First-principles data

HSE06 hybrid DFT run on Mg3MnO4 in C2/m, no. 12 finished: calculated E_g = 3.9 eV
DFT-LDA run on fluorite-type NiSi2, ε_[001] = +1.5%, uniaxial finished: DOS within ~0.2 eV of E_F = 0.291 states/eV per atom, average electron speed at the Fermi level = 6.580 10⁵ m/s, E(ε) − E(0) = 0.651 meV/atom, uniaxial tensile stress (negative in compression) = 1.349 GPa
DFT-LDA run on VCl3, 2D slab, in-plane ε_xx = ε_yy = +2.4% finished: magnetization M = 0.5 Bohr magnetons per atom
PBE+D3(BJ) run on NaBiSe2 in R-3m, no. 166, lattice fixed to that of AgBiSe2 finished: calculated E_g = 1.0 eV
HSE06@PBE run on α-LiGaO2 finished: calculated minimum direct band gap = 5.900 eV [measured: LiGaO2 (Pna21): band gap 5.6 eV (powder, optical band gap)]
SevenNet-0+D3(BJ) (machine-learned potential) run on Ba2ScNbO6 in P4/mmm, no. 123 finished: enthalpy of formation = -3.2 eV per atom
PBE+D3(BJ) run on ordered Mg0.5Zn0.5O in Cm, no. 8, Cm site ordering, fraction of unlike pairs = 56% (remark: doubtful: it includes the strain energy of another functional's geometry) finished: enthalpy of formation = -2.1 eV per atom
HSE03 run on ordered Sc0.5In0.5N in P4/mmm, no. 123 finished: calculated E_g = 1.5 eV
SevenNet-l3i5 (machine-learned potential) run on Zr2NO in R-3m finished: enthalpy of formation = -2.1 eV per atom
DFT (PBE) run on PdNi in R-3m, no. 166, biaxial ε_∥ = +0.75%, (0001) plane finished: total density of states (TDOS) at E_F = 1.631 states/eV per atom, average electron speed at the Fermi level = 2.843 10⁵ m/s, DOS spin polarization near E_F = -82.56 %, maximum local spin moment = 0.862 μB, E(ε) − E(0) = 1.418 meV/atom, average in-plane stress (tensile positive) = 2.332 GPa
PBE+D3(BJ) run on AlBNAs in P-6m2, no. 187 (remark: doubtful) finished: Voigt–Reuss–Hill shear modulus = 48.83 GPa, VRH-averaged elastic modulus E = 121.6 GPa, elastic tensor component C11 = 411.4 GPa, elastic tensor component C12 = 148.9 GPa, elastic tensor component C13 = 2.42 GPa, elastic tensor component C33 = 32.63 GPa
RPBE run on Hf2Mo2CN in Cmmm finished: DOS within ~0.2 eV of E_F = 0.602 states/eV per atom
rev-vdW-DF2 run on cubic perovskite SrHfO3 finished: cell volume per atom = 14 A^3/atom
DFT (PBE) run on LiBe2SnGe in P4/nmm, no. 129 finished: enthalpy of formation = 0.1 eV per atom
HSE06@PBE run on Sn7ZnO8 in Cm, no. 8, ε_[100] = +2%, uniaxial finished: calculated E_g = 1.2 eV
DFT (PBE) run on Si2CGe in Cm, no. 8, ε_[100] = +2%, uniaxial finished: DOS within ~0.4 eV of E_F = 0.190 states/eV per atom, E(ε) − E(0) = 3.177 meV/atom, uniaxial tensile stress (negative in compression) = 3.429 GPa
DFT (PBEsol) run on Cd2InAl3O8 in Cm (remark: doubtful) finished: hole eff. mass (directional harmonic avg.) = 3.237 m_0
PET-OMAD-S (machine-learned potential) run on PdPt3Ge4 in Pm, +0.75% biaxial strain in the (010) plane finished: E(ε) − E(0) = 0.770 meV/atom, average in-plane stress (tensile positive) = 1.064 GPa
GFN1-xTB (tight binding) run on ordered MoS0.5Se1.5 in P3m1, no. 156, biaxial ε_∥ = -0.75%, (0001) plane (remark: doubtful: it relaxed to a cell whose proportions differ from the given one's by over 8%) finished: cell volume per atom = 19 A^3/atom
DFT-LDA run on ordered Ge1.5Si1.5N4 in C2, no. 5, biaxial ε_∥ = +2%, (010) plane (remark: doubtful) finished: hole eff. mass (directional harmonic avg.) = 1.429 m_0
DFT (PBEsol) run on WVO4 in Cmmm, -3% uniaxial strain along [100] finished: DOS within ~0.4 eV of E_F = 0.565 states/eV per atom, maximum local spin moment = 1.288 μB, E(ε) − E(0) = 16.07 meV/atom, uniaxial tensile stress (negative in compression) = -15.79 GPa
SevenNet-l3i5 (machine-learned potential) run on ordered Hf0.75Ti0.25O2 in I-42m, no. 121, lattice fixed to that of Hf3ZrO8 (remark: without LO-TO splitting) finished: highest optical phonon frequency at Γ = 702 cm⁻¹
LDA (VWN) run on CoCuAl in P3m1, no. 156 finished: calculated E_g = 0.0 eV
DFT (PBEsol) run on NbHfSi2 in Pmmn, no. 59 finished: enthalpy of formation = -0.5 eV per atom
DFT (PBEsol) run on Cs4HgNi3F12 in R-3m, no. 166 finished: maximum local spin moment = 1.662 μB
DFT (PBE) run on ordered WGe0.5Si1.5 in Imma, no. 74, pressurized to 6 GPa finished: DOS within ~0.4 eV of E_F = 0.161 states/eV per atom
GW (G0W0@PBEsol) run on ordered SnS0.5Se0.5 in Pmc21, no. 26 finished: calculated E_g = 1.0 eV
DFT (PBE) run on TiO2 in Fd-3m, -1.5% biaxial strain in the (110) plane (remark: doubtful) finished: hole eff. mass (directional harmonic avg.) = 1.242 m_0 [measured: unstrained TiO2 (anatase, I41/amd): hole mass 0.8 m_e (298 K)]
DFT (PBEsol) run on V2WCN2 in Amm2, no. 38, biaxial ε_∥ = +3%, (001) plane (remark: doubtful) finished: E(ε) − E(0) = 41.22 meV/atom
MACE-MPA-0 (machine-learned potential) run on ordered ScTa0.5Nb0.5O4 in P2, no. 3 finished: lowest optical phonon frequency at Γ (imaginary shown as negative) = 109.3 cm⁻¹
HSE06+D3(BJ) run on ordered Hf0.25Zr0.25Ti0.5O2 in Pm, no. 6, ε_[010] = -0.75%, uniaxial finished: calculated E_g = 4.5 eV
LAK run on TiNb3Co8 in P-4m2, no. 115 finished: DOS within ~0.4 eV of E_F = 0.980 states/eV per atom, DOS spin polarization near E_F = -15.52 %, maximum local spin moment = 1.754 μB